Calculated properties

AgCoO$_{2}$ in R$\bar{3}$m, no. 166 by PBE+U -> average volume per atom 11.2 Å^3/atom
AlGaN$_{2}$ in P3m1, no. 156 by AM05 -> average volume per atom 11.0 Å^3/atom
AsSb in R3m, no. 160 by PBEsol -> average volume per atom 25.0 Å^3/atom; vs measured: AsSb (R-3m): volume = 25.35 Å³/atom (diffraction)
Al$_{3}$InP$_{4}$ in P$\bar{4}$3m, no. 215, P$\bar{4}$3m ordered phase by GFN1-xTB (tight binding) -> average volume per atom 22.6 Å^3/atom